{"formula": "KNaRhO₃", "sg": "C2/m", "xc": "hybrid DFT (HSE06)", "theoretical band gap Eg [eV]": 0.97}
{"formula": "IrMoSe₄", "sg": "P1", "xc": "hybrid DFT (HSE06)", "theoretical band gap Eg [eV]": 1.29}
{"formula": "K₃Li₂AlF₉", "sg": "P3̄m1", "xc": "hybrid DFT (HSE06)", "theoretical band gap Eg [eV]": 0.22}
{"formula": "Pb₂VO₂(SeO₃)₂Cl", "sg": "P2₁", "case": "based on the r2SCAN crystal structure", "xc": "G₀W₀@r²SCAN, plus r²SCAN's shift by spin-orbit coupling", "theoretical band gap Eg [eV]": 3.03, "experiment": "Pb2VO2(SeO3)2Cl (monoclinic): band gap 2.41 eV"}
{"formula": "Ce4ThO9", "sg": "I-4", "xc": "hybrid DFT (HSE06)", "theoretical band gap Eg [eV]": 0.20}
{"formula": "Ca6N3Se", "sg": "P21/m", "xc": "hybrid DFT (HSE06)", "theoretical band gap Eg [eV]": 1.17}
{"formula": "NaLi₄Ag₃F₁₂", "sg": "Im3̄", "xc": "hybrid DFT (HSE06)", "theoretical band gap Eg [eV]": 0.13}
{"formula": "Y₃AlTiS₇", "sg": "P6₃", "xc": "hybrid DFT (HSE06)", "theoretical band gap Eg [eV]": 1.11}
{"formula": "Lu₂Hf₂O₇", "sg": "C2/m", "xc": "GW (G₀W₀@r²SCAN)", "theoretical band gap Eg [eV]": 6.43}
{"formula": "Na4PtO4", "sg": "C2/m", "xc": "hybrid DFT (HSE06)", "theoretical band gap Eg [eV]": 1.43}
{"formula": "Ag₂In₂TeSe₃", "sg": "C2", "xc": "GW (G₀W₀@r²SCAN)", "theoretical band gap Eg [eV]": 1.07}
{"formula": "AgPu2S4", "sg": "Fd-3m", "xc": "hybrid DFT (HSE06)", "theoretical band gap Eg [eV]": 0.34}
{"formula": "SrCaRu₂O₆", "sg": "Pmc2₁", "xc": "hybrid DFT (HSE06)", "theoretical band gap Eg [eV]": 0.74}
{"formula": "Cu2CdSiTe2Se2", "sg": "Fmm2", "xc": "GW (G₀W₀@r²SCAN)", "theoretical band gap Eg [eV]": 1.24}
{"formula": "Ba₂PdInO₆", "sg": "Fm3̄m", "xc": "hybrid DFT (HSE06)", "theoretical band gap Eg [eV]": 0.24}
{"formula": "Co₃TeO₈", "sg": "C2/m", "xc": "hybrid DFT (HSE06)", "theoretical band gap Eg [eV]": 2.13}
{"formula": "BaCrO4", "sg": "Pnma", "case": "on the r2SCAN structure", "xc": "G₀W₀@r²SCAN", "theoretical band gap Eg [eV]": 5.07, "experiment": "band gap 2.63 eV (powder, UV-visible diffuse reflectance)"}
{"formula": "CoPtAsO₆", "sg": "P3̄1c", "xc": "hybrid DFT (HSE06)", "theoretical band gap Eg [eV]": 0.96}
{"formula": "Ba₃O₂", "sg": "I4₁md", "xc": "r²SCAN+rVV10", "theoretical band gap Eg [eV]": 0.23}
{"formula": "Cs₂TlTa₆Cl₁₈", "sg": "R3̄", "xc": "r²SCAN+rVV10", "theoretical band gap Eg [eV]": 0.27}
{"formula": "CuFe2F8·2H2O", "sg": "C2/c", "xc": "hybrid DFT (HSE06)", "theoretical band gap Eg [eV]": 4.85}
{"formula": "CeH₂Cl", "sg": "P3̄m1", "xc": "hybrid DFT (HSE06)", "theoretical band gap Eg [eV]": 3.02}
{"formula": "Na₃Cr₂ZrS₆", "sg": "C2/m", "xc": "hybrid DFT (HSE06)", "theoretical band gap Eg [eV]": 0.63}
{"formula": "Mn₀.₅Zn₀.₅S", "sg": "F4̄3m", "case": "random alloy", "xc": "hybrid DFT (HSE06)", "theoretical band gap Eg [eV]": 3.38}
{"formula": "CdGe₀.₅Sn₀.₅As₂", "sg": "I4̄2d", "case": "random alloy", "xc": "hybrid DFT (HSE06)", "theoretical band gap Eg [eV]": 0.35}
{"formula": "BaCuScS₃", "sg": "Cmcm", "xc": "GW (G₀W₀@r²SCAN)", "theoretical band gap Eg [eV]": 2.08, "experiment": "optical gap 2.06 eV (at an unstated temperature, by diffuse reflectance, on a powder)"}
{"formula": "CdSb", "sg": "Pbca", "xc": "MS2", "theoretical band gap Eg [eV]": 0.09, "experiment": "band gap 0.46 eV"}
{"formula": "K₃PbNp₃S₈", "sg": "R3̄m", "xc": "hybrid DFT (HSE06)", "theoretical band gap Eg [eV]": 0.94}
{"formula": "RbMgFe₂Cl₈", "sg": "C2/m", "xc": "hybrid DFT (HSE06)", "theoretical band gap Eg [eV]": 0.36}
{"formula": "YCuS₂", "sg": "Pnma", "xc": "GW (G₀W₀@r²SCAN)", "theoretical band gap Eg [eV]": 2.89}
{"formula": "RuIn3", "sg": "P42/mnm", "xc": "MS2", "theoretical band gap Eg [eV]": 0.20}
{"formula": "LaPdScSe3", "sg": "P21/m", "xc": "GW (G₀W₀@HSE06)", "theoretical band gap Eg [eV]": 0.39}